r2SCAN+rVV10 predicts that CPNF2 (space group P21/m, no. 11) has a volume of 15.4 Å³ per atom. r2SCAN predicts that LuSc2Pt4In (space group P4/mmm) has a volume of 18.2 Å³ per atom. r2SCAN gives Lu2ScTl3 (space group Cmmm, no. 65) a volume of 24.4 Å³ per atom. r2SCAN+D4 predicts that GeHCl2F (space group P21/c, no. 14) has a volume of 21.3 Å³ per atom. PBE gives KVTe2 (space group P21/m, no. 11) a volume of 29.5 Å³ per atom. Experimentally, HgMn(SeCN)4 (I-4) has a volume of 21.46 Å³/atom (295 K, diffraction). r2SCAN gives HgMn(SeCN)4 (space group I-4, no. 82) a volume of 22.6 Å³ per atom. r2SCAN+rVV10 gives NaAgBi2Te4 (space group Imma) a volume of 30.4 Å³ per atom. r2SCAN+rVV10 gives Eu3BrCl5 (space group P3m1, no. 156) a volume of 28.2 Å³ per atom. HSEsol gives LuYN2 (space group R-3m) a volume of 13.7 Å³ per atom. PBE predicts that CoBeP (space group Pnma) has a volume of 10.7 Å³ per atom. r2SCAN+rVV10 predicts that Sr2PI (space group R-3m) has a volume of 34.1 Å³ per atom. In the lab, KErO2 (R-3m) shows a volume of 15.78 Å³/atom (diffraction). HSE06 predicts that KErO2 (space group R-3m) has a volume of 15.6 Å³ per atom.